Computed values

Co7Cu in No. 123 | r²SCAN (remark: doubtful: it includes the strain energy of another functional's geometry) | formation energy: 0.02 eV/atom
Hg6SSe3Te2 in No. 156 | Stillinger-Weber (force field) | isotropic shear modulus μ (Hill approximation): 16.68 GPa | aggregate Young's modulus Y (VRH): 44.94 GPa | elastic stiffness constant C11: 70.48 GPa | elastic stiffness constant C12: 38.66 GPa | elastic stiffness constant C13: 36.15 GPa | elastic stiffness constant C33: 78.87 GPa
AlGaAsSb in No. 156, under uniaxial strain of +1.6% in the [0001] direction | PBE+D3(BJ) | mean atomic volume: 26.0 Å³ per atom
FeCrB8 in No. 10, under uniaxial strain of +1.5% in the [100] direction | GGA-PBEsol | length of lattice vector a: 4.643 Å | b lattice parameter: 2.912 Å | lattice constant c: 5.339 Å | density ρ: 4.470 g/cc | average nearest-neighbor distance ⟨dNN⟩: 1.773 Å | minimum distance from Cr to its nearest neighbors: 2.024 Å
BAl7P8 in No. 160 | PBE+D3 | mean atomic volume: 19.7 Å³ per atom
hafnium disulphide, two-dimensional (2D) nanosheet | HSEsol | calculated energy band gap: 2.07 eV
SmSbTe in No. 129, under biaxial strain of +3% in the (110) plane | GGA-PBE | length of lattice vector a: 4.436 Å | lattice constant c: 9.720 Å | density ρ: 6.945 g/cc | average nearest-neighbor distance ⟨dNN⟩: 3.136 Å | minimum distance from Sm to its nearest neighbors: 3.167 Å | first-shell Sm bond distance (max.): 3.562 Å
In3Ga3P4As2 in Cm | PBE+D3(BJ) | harmonic mean of the directional hole effective masses: 0.083 m_e
Al2CoRu in No. 123, under biaxial strain of -1.6% in the (001) plane | r²SCAN | length of lattice vector a: 2.870 Å | lattice constant c: 5.879 Å | density ρ: 7.338 g/cc | average nearest-neighbor distance ⟨dNN⟩: 2.490 Å | minimum distance from Ru to its nearest neighbors: 2.539 Å | first-shell Ru bond distance (max.): 2.539 Å
CrMoW2C4 in No. 25, -1.5% equibiaxial strain in (001), other strain components zero | MACE-MPA-0 (machine-learned potential) | ΔE vs. the undeformed cell: 13.45 meV/atom | mean in-plane normal stress in the tension-positive convention: -14.87 GPa
B1 calcium monotelluride | GGA-PBEsol | length of lattice vector a: 6.292 Å | density ρ: 4.472 g/cc | average nearest-neighbor distance ⟨dNN⟩: 3.146 Å | minimum nearest-neighbour distance for Ca: 3.146 Å; vs experiment: a = 6.358 Å (cubic), density 4.33 g/cm³ (B1)
InCuSiO4 in No. 24, at a pressure of 3 GPa | LAK (remark: doubtful: so small a gap may close between the k-points) | calculated energy band gap: 0.04 eV
PdFe3N in No. 221, under biaxial strain of +2.4% in the (001) plane | BLYP | magnetization M: 1.70 μB/atom
elemental silver | GFN1-xTB (tight binding) | isotropic shear modulus μ (Hill approximation): 22.04 GPa | aggregate Young's modulus Y (VRH): 62.07 GPa | elastic stiffness constant C11: 131.3 GPa | elastic stiffness constant C12: 103.7 GPa | elastic stiffness constant C44: 30.15 GPa | Poisson's ratio νH in the Hill approximation: 0.408; vs experiment: shear modulus 30.3 GPa (293 K, isotropic aggregate), Young's modulus 75.8 GPa (298 K), C11 124 GPa (single crystal, 300 K), C12 93.67 GPa (300 K, adiabatic), C44 46 GPa (fcc, single crystal), Poisson's ratio 0.37 (fcc)
indium(II) telluride in No. 140 | GGA-PBEsol | formation energy: -0.25 eV/atom; vs experiment: formation enthalpy -17.2 kcal/mol (298 K)
ordered Ta0.25Nb0.75C in No. 25, under biaxial strain of +2.4% in the (100) plane | GGA-PBEsol | first-shell Nb bond distance (max.): 2.373 Å | strain component in the direction normal to (100): -1.383 %
Cu2Au3Pd2Si3 in No. 10 | GGA-PBEsol | density of states within about 0.2 eV of the Fermi energy: 0.318 states/eV per atom
matlockite-type lanthanum oxide iodide | r²SCAN (remark: doubtful) | electron band mass: 1.13 m_e
LaLuAl2O6 in I-42m, at 3 GPa | GGA-PBE | electron band mass: 0.73 m_e
FeCoB2 in I-4m2 | GGA-PBE | mean atomic volume: 7.9 Å³ per atom
tantalum mononitride in No. 194, in the TcN lattice | WC | density of states within about 0.2 eV of the Fermi energy: 0.238 states/eV per atom | average Fermi velocity: 5.179 10⁵ m/s
InHg2 in No. 139 | GGA-PBEsol | density of states within about 0.2 eV of the Fermi energy: 0.348 states/eV per atom | average Fermi velocity: 13.00 10⁵ m/s
ε-indium(II) selenide, under biaxial strain of -1% in the (0001) plane | PBE+D3(BJ) | length of lattice vector a: 3.984 Å | lattice constant c: 16.68 Å | density ρ: 5.614 g/cc | average nearest-neighbor distance ⟨dNN⟩: 2.646 Å | minimum distance from Se to its nearest neighbors: 2.646 Å | first-shell Se bond distance (max.): 2.647 Å; vs experiment: unstrained InSe (P-6m2): a = 4.005, c = 16.64 Å (X-ray diffraction); unstrained InSe (phase not stated): density 5.55 g/cm³
AlGa3As3Sb in No. 25 | r²SCAN | harmonic mean of the directional hole effective masses: 0.131 m_e
CdSe in Fm-3m | GGA-PBE | mean atomic volume: 23.7 Å³ per atom; vs experiment: CdSe (P63mc): volume 28.05 Å³/atom (diffraction)
MoTiC in No. 160 | DFT-LDA | mean atomic volume: 12.2 Å³ per atom
aluminium thiophosphate in No. 82 | PET-OMAD-S (machine-learned potential) | lowest zone-center optical phonon frequency (negative if imaginary): 95.24 1/cm
Zr4S5Se3, sheet, +1.6% biaxial strain in its plane | GFN1-xTB (tight binding) | electron band mass: 1.34 m_e
3C-SiC in F-43m | PBE+D4 | formation energy: -0.31 eV/atom; vs experiment: formation enthalpy -65.3 kJ/mol (cubic, beta, 298.15 K)
zirconium mononitride in No. 194 | DFT-LDA (remark: without LO-TO splitting) | ω_max(Γ): 659 1/cm
W2Mo2S7Se in P3m1, -0.5% biaxial strain in the (0001) plane | PBE+D3(BJ) | strain component in the direction normal to (0001): 0.179 %
ordered CsCl0.6Br0.4 in No. 65, under uniaxial strain of +1% in the [010] direction | GGA-PBEsol | electron band mass: 0.32 m_e